Within optB86b-vdW, aluminum (Al) in Fm3̄m is found to have an isotropic shear modulus of 29.2 GPa, an isotropic Young's modulus of 77.8 GPa, an isotropic Poisson's ratio of 0.334, an elastic constant C11 of 113 GPa, an elastic constant C12 of 60.5 GPa and an elastic constant C13 of 60.5 GPa. Measurements on it find a shear modulus of 25 GPa (fcc, 298 K), a Young's modulus of 70 GPa (thin rod), a Poisson's ratio of 0.33 (fcc), a C11 of 106.8 GPa (single crystal, 300 K) and a C12 of 61.3 GPa (fcc). Within BLYP, rutile cobalt fluoride is found to have a volume of 12.4 Å³ per atom. As measured, CoF2 (P42/mnm) has a volume of 11.69 Å³/atom (diffraction). calcium magnesium orthosilicate olivine was studied in HSEsol, where its volume equals 11.9 Å³ per atom. Experimentally, CaMgSiO4 (Pnma) has a volume of 12.24 Å³/atom (diffraction). Within RPA, Ti₅Ge₃ in P6₃/mcm (structure relaxed at the r²SCAN level) (remark: from hcp Ti) is found to have an energy of formation of -0.72 eV per atom. In experiments on Ti5Ge3 (P63/mcm), the formation enthalpy is -558.4 kJ/mol (powder, 298 K, Knudsen effusion mass spectrometry).